compound, space group, system, lab value, functional, remark, volume [Å³/atom]
rock salt columbium carbide, -, -, volume = 11.16 Å³/atom (diffraction), optB88-vdW, -, 11.5
BaSnZr2O6, "P4/mmm, #123", -, -, PBE, -, 14.9
Cd3ZnS2Se2, "Cmm2, #35", -, -, r²SCAN+D3(BJ), -, 25.0
cubic germanium(II) sulfide, "Fm-3m, #225", at p = 2 GPa, GeS (Pnma) at ambient pressure: volume = 20.54 Å³/atom (diffraction), r²SCAN+SOC, -, 19.1
cubic cesium cadmium trichloride, -, "biaxial ε∥ = -3%, (001) plane", unstrained CsCdCl3 (Pm-3m): volume = 28.12 Å³/atom (diffraction), PBE, -, 29.1
W2Se3Te, P-3m1, P-3m1 order with 20% unlike pairs, -, PET-OMat-S+D3(BJ) (machine-learned potential), -, 21.0
ZrSi7C8, "P3m1, #156", -, -, LDA, -, 10.8
Mg4HfN4, "P-43m, #215", -, -, PBE, -, 13.3
ordered CdTe0.5Se0.5, "P-4m2, #115", "biaxial ε∥ = -3.6%, (110) plane", -, PBEsol, -, 30.3
B2 nickel monoaluminide, -, "biaxial ε∥ = +1.6%, (111) plane", unstrained NiAl (Pm-3m): volume = 11.96 Å³/atom (diffraction), EAM (force field), -, 11.6
InAlO3, "R3c, #161", "biaxial ε∥ = -0.5%, (10-10) plane", -, SevenNet-0 (machine-learned potential), -, 10.5
TiTaNbC3, "I4mm, #107", "biaxial ε∥ = +0.8%, (001) plane", -, LDA, -, 10.6
Sn3S2Se, "C2/m, #12", C2/m-ordered, -, PBE, -, 25.7
ThCr2Si2-type BaRh2As2, -, +2% axial strain in the [100] direction, -, AM05, -, 20.8
KNaH2Te2, Pm, -, -, MACE-MPA-0+D3(BJ) (machine-learned potential), doubtful: it relaxed to a cell whose proportions differ from the given one's by over 8%, 26.3
ordered In0.5Al0.5N, "P3m1, #156", +1.5% axial strain in the [0001] direction, -, PBE, -, 13.3